MACE-MPA-0 (machine-learned potential) predicts that Au₂PbSnO₄ (gold lead tin oxide) in P3̄m1 has a wavenumber of the lowest-lying optical phonon at the Brillouin zone centre (negative if imaginary) of 30.47 1/cm.
SevenNet-0 (machine-learned potential) gives the Zr-Pt-Ga compound Zr₆PtGa₂ in P6̄2m a formation energy from the elements of -0.55 eV atom⁻¹.
PBEsol predicts that a two-dimensional crystal of WMoS₄ (tungsten molybdenum sulfide) (uniaxial ΔL/L0 = +1.5% along the in-plane direction orthogonal to a shortest lattice vector) (remark: doubtful) has an electron work function of 5.67 eV.
PBEsol gives RuCo₃Si₄ (ruthenium cobalt silicide) in R3 ((0001) biaxial strain, ε = +3%) a calculated band gap Eg of 0.00 eV.
PBE gives ScCrH2 in Pmmm (+2% uniaxial strain along [001], other dimensions held) a magnetization M of 0.55 μB/atom.
PBEsol predicts that VNbO4 in P-4m2 has a magnetization M of 0.33 μB/atom.
PBEsol predicts that InPS₂ in P6̄m2 has a calculated band gap Eg of 0.00 eV.
PBE gives Pt₄Pb₃Si₃ (platinum lead silicide) in P6̄m2 a cell volume per atom of 22.5 Å^3/atom.
PET-OMat-S (machine-learned potential) gives dinickel silicide (Ni₂Si) in Fm3̄m a cell volume per atom of 12.5 Å^3/atom. Experiment gives Ni2Si (P63/mmc) a volume of 10.22 Å³/atom (diffraction).
HSE06@PBE predicts that SiO2 in P1 (-0.5% biaxial strain in the (001) plane) has a calculated band gap Eg of 7.50 eV. Experimentally, unstrained SiO2 (amorphous, fused silica) has a band gap of 8.9 eV.
PET-MAD-S 1.6+D3(BJ) (machine-learned potential) predicts that copper aluminum telluride (CuAlTe₂) in P3m1 ((0001) biaxial strain, ε = +1%) (remark: without LO-TO splitting) has a top zone-centre optical mode of 376 1/cm.
PBE gives B₂GaP₃ in Cmc2₁ a lattice constant a of 3.384 Å, a unit-cell edge length b of 18.07 Å, a c lattice constant of 5.656 Å, a crystal density of 3.539 g cm⁻³, an average nearest-neighbor distance ⟨dNN⟩ of 2.034 Å and a shortest B nearest-neighbour distance of 1.976 Å.
HSEsol predicts that GeSnO3 in Amm2 has a calculated direct band gap of 3.662 eV.
PBEsol predicts that Ca₂TiTaO₆ (calcium titanium tantalum oxide) in I4/m has a formation energy from the elements of -3.14 eV atom⁻¹.
r2SCAN predicts that Pt2HgCoO4 in P2/m has a calculated band gap Eg of 0.00 eV.
rev-vdW-DF2 gives Mo₃S₄Te₄W in Pm ((001)-plane biaxial strain: +3%, cell clamped out of plane) an average nearest-neighbor distance ⟨dNN⟩ of 2.541 Å, a shortest Mo nearest-neighbour distance of 2.435 Å and a maximum distance from Mo to its first-shell neighbors of 2.755 Å.
GFN1-xTB (tight binding) predicts that 2H-tungsten(IV) selenide ((0001) biaxial strain, ε = +2%) has a wavenumber of the lowest-lying optical phonon at the Brillouin zone centre (negative if imaginary) of 21.16 1/cm.
LDA predicts that Au₃Cu₃Sb₂ (gold copper antimonide) in Pmm2 has a near-Fermi-level density of states (DOS, window half-width ≈ 0.2 eV) of 0.340 states/eV per atom.
PBEsol predicts that Sc₂GaAlO₆ (scandium gallium aluminum oxide) in Cm (ε_[100] = -1.5%, uniaxial) (remark: doubtful) has a hole effective mass (harmonic mean over directions) of 1.568 m_e.
SevenNet-0 (machine-learned potential) gives Mg₂HfSnO₆ (magnesium hafnium tin oxide) in R3 a formation energy from the elements of -2.66 eV atom⁻¹.
LDA predicts that Cd2Zn3S3Se2 in R3m (+0.8% biaxial strain in the (0001) plane) has a lattice constant a of 3.981 Å, a c lattice constant of 48.53 Å, a crystal density of 5.048 g cm⁻³, an average nearest-neighbor distance ⟨dNN⟩ of 2.404 Å, a shortest Zn nearest-neighbour distance of 2.288 Å and a maximum distance from Zn to its first-shell neighbors of 2.431 Å.
SevenNet-0 (machine-learned potential) predicts that LaO₂TeTi in P4/mmm has a wavenumber of the lowest-lying optical phonon at the Brillouin zone centre (negative if imaginary) of -416.2 1/cm.
GFN1-xTB (tight binding) predicts that As₄Ga₅P in I4̄m2 has a VRH shear modulus G of 30.76 GPa, a VRH Young's modulus of 78.51 GPa, an elastic constant C11 of 104.3 GPa, an elastic constant C12 of 27.05 GPa, an elastic constant C13 of 43.99 GPa and an elastic constant C33 of 87.69 GPa.
LDA gives tetramanganese nitride (Mn₄N) in P4̄3m a formation energy from the elements of 0.04 eV atom⁻¹. In experiments on Mn4N (Pm-3m), the formation enthalpy is -126.8 kJ/mol (298 K).